First-principles data

Task: estimate the r2SCAN result for BeS2Zn (space group P-4m2).
Answer: heat of formation -1.07 eV/atom

Q: What does LDA give for antifluorite Na2Se (space group Fm-3m)?
A: The calculated energy gap is 2.02 eV.

Q: What does LDA (VWN) give for CsYTe2 (space group R-3m)?
A: The average electron effective mass is 0.43 m_e.

Task: estimate the PBEsol result for CsCl-type TaW.
Answer: K0 265 GPa

Q: What does r2SCAN give for hcp rhenium (remark: without LO-TO splitting)?
A: The highest-frequency Γ mode without LO–TO splitting is 116 cm⁻¹.

Q: What does r2SCAN give for TiRu2Al (space group Fm-3m) (on the lattice of TiNi2Al)?
A: The density of states within about 0.2 eV of the Fermi energy is 0.781 states/eV per atom, the ⟨vF⟩ is 3.775 10⁵ m/s, the isotropically averaged Drude plasma energy is 5.385 eV and the bulk resistivity × MFP, directional mean is 7.454 10⁻¹⁶ Ω m².

Q: What does PBE give for tetragonal lanthanum dicarbide (space group I4/mmm) (at 8 GPa)?
A: The density of states within about 0.2 eV of the Fermi energy is 0.315 states/eV per atom and the ⟨vF⟩ is 7.607 10⁵ m/s.

Q: What does r2SCAN give for α-diplatinum silicide (+1.5% biaxial strain in the (001) plane)?
A: The lowest q = 0 optical phonon frequency ν_opt (minus sign if imaginary) is 142.8 cm⁻¹.

As measured, LuPd2Sn (Fm-3m) has a volume of 18.34 Å³/atom (diffraction).
Task: estimate the PET-OMAD-S (machine-learned potential) result for Heusler LuPd2Sn.
Answer: atomic volume 18.1 Å³ per atom

Measurements on As2BaNi2 (I4/mmm) find a plasma energy of 4.33 eV (roughly, in the basal plane, from the sum rule up to 7,500 cm⁻¹, at 300 K, by optical reflectance, on a single crystal).
Task: estimate the PBEsol result for ThCr2Si2-type As2BaNi2.
Answer: density of states within about 0.2 eV of the Fermi energy 0.759 states/eV per atom, isotropically averaged Drude plasma energy 4.621 eV, intraband plasma frequency ωp (E ∥ ab) 5.125 eV, ħω_p,c 3.396 eV, bulk resistivity × MFP, directional mean 11.07 10⁻¹⁶ Ω m² and basal-plane ρλ 8.824 10⁻¹⁶ Ω m²

Measurements on unstrained CdTe (F-43m) find a Debye temperature of 162.7 K (single crystal, from elastic constants). Measurements on unstrained CdTe (zincblende, F-43m) find a longitudinal speed of sound of 3.4 km/s (300 K) and a transverse speed of sound of 1.7 km/s (300 K).
Task: estimate the PBEsol result for zinc-blende CdTe (space group F-43m) (+1.6% uniaxial strain along [110]).
Answer: isotropic aggregate VP 3.196 km s⁻¹, polycrystalline transverse sound velocity 1.560 km s⁻¹ and ΘD (elastic) 160.4 K

Task: estimate the PBE result for B6TaZr2 (space group R-3m).
Answer: heat of formation -0.92 eV/atom

Measurements on Be5Co (F-43m) find a = 5.852 Å (UNi5 type). Measurements on Be5Co (phase not stated) find a density of 3.446 g/cm³ (X-ray density).
Task: estimate the PBEsol result for Be5Co (space group F-43m).
Answer: unit cell dimension a 5.748 Å, density 3.637 g/cm3 and ⟨dNN⟩ 2.142 Å

Experiment gives BaS (Fm-3m) a band gap of 3.88 eV.
Q: What does HSE06 give for rock salt barium sulfide?
A: The calculated energy gap is 3.10 eV.

Q: What does r2SCAN give for ilmenite magnesium metastannate?
A: The hole effective mass mh* harmonically averaged over directions is 1.807 m_e.

Q: What does BLYP give for AlB2-type HfB2 (space group P6/mmm)?
A: The density of states within about 0.2 eV of the Fermi energy is 0.104 states/eV per atom.

In the lab, unstrained ZnS (cubic, F-43m) shows a band gap of 3.8 eV (single crystal).
Task: estimate the PBEsol result for zinc blende ZnS (space group F-43m) (+1.6% biaxial strain in the (001) plane).
Answer: calculated energy gap 1.96 eV

Task: estimate the PBEsol result for CNNbTa (space group P3m1).
Answer: heat of formation -0.41 eV/atom

Q: What does PET-OMAD-S (machine-learned potential) give for AsCu2 (space group P4/nmm)?
A: The c44 is 19.73 GPa, the Voigt-Reuss-Hill Poisson ratio ν_VRH is 0.387, the isotropic aggregate VP is 4.345 km s⁻¹, the polycrystalline transverse sound velocity is 1.865 km s⁻¹ and the ΘD (elastic) is 261.9 K.

Q: What does LDA (VWN) give for LiCu2Al (space group Fm-3m)?
A: The density of states within about 0.2 eV of the Fermi energy is 0.271 states/eV per atom and the ⟨vF⟩ is 11.10 10⁵ m/s.

In experiments on unstrained AgTi (P4/mmm), the volume is 17.17 Å³/atom (diffraction).
Q: What does PBEsol give for B11 AgTi (+1.5% biaxial strain in the (001) plane)?
A: The atomic volume is 16.8 Å³ per atom.

As measured, TiAl3 (I4/mmm) has a Debye temperature of 681 K (single crystal, 295 K, from elastic constants, ultrasonic velocities).
Task: estimate the PBEsol result for titanium trialuminide (space group Fmmm).
Answer: ΘD (elastic) 686.5 K

Q: What does EAM (force field) give for Ag (space group Fm-3m) (-1.5% biaxial strain in the (001) plane)?
A: The total energy per atom referenced to zero strain is 2.471 meV per atom and the average in-plane stress (tensile positive) is -1.620 GPa.

In the lab, Ga2Pt (Fm-3m) shows a volume of 17.21 Å³/atom (diffraction).
Task: estimate the r2SCAN result for CaF2-type Ga2Pt.
Answer: atomic volume 17.4 Å³ per atom

Q: What does WC give for Be2MgP2 (space group P-3m1)?
A: The calculated smallest valence-to-conduction band gap at the same k-point is 2.680 eV.

Task: estimate the PET-OMat-S (machine-learned potential) result for Br5ClCs2Sn (space group I4mm).
Answer: polycrystalline transverse sound velocity 0.995 km s⁻¹ and ΘD (elastic) 97.42 K

Q: What does PBE give for InAuPtSn (space group P3m1)?
A: The density of states within about 0.2 eV of the Fermi energy is 0.458 states/eV per atom and the ⟨vF⟩ is 8.349 10⁵ m/s.

Q: What does rev-vdW-DF2 give for CuAu-type BiNa (remark: doubtful: the k-mesh, or the interpolation on it, may be too coarse)?
A: The density of states within about 0.2 eV of the Fermi energy is 0.409 states/eV per atom.

Measurements on unstrained GaN (P63mc) find a volume of 11.52 Å³/atom (diffraction).
Task: estimate the Tersoff (force field) result for wurtzite gallium nitride (space group P6_3mc) (-1.5% biaxial strain in the (0001) plane).
Answer: atomic volume 11.2 Å³ per atom

Task: estimate the PBE result for Al2N3Sc (space group P3m1) (+3% uniaxial strain along [0001]).
Answer: atomic volume 12.2 Å³ per atom

Q: What does PBEsol give for cubic aluminum phosphide (at 6 GPa)?
A: The average electron effective mass is 0.30 m_e.

Task: estimate the vdW-DF-cx result for AlTi (space group P6_3/mmc).
Answer: density of states within about 0.2 eV of the Fermi energy 1.159 states/eV per atom and ⟨vF⟩ 3.051 10⁵ m/s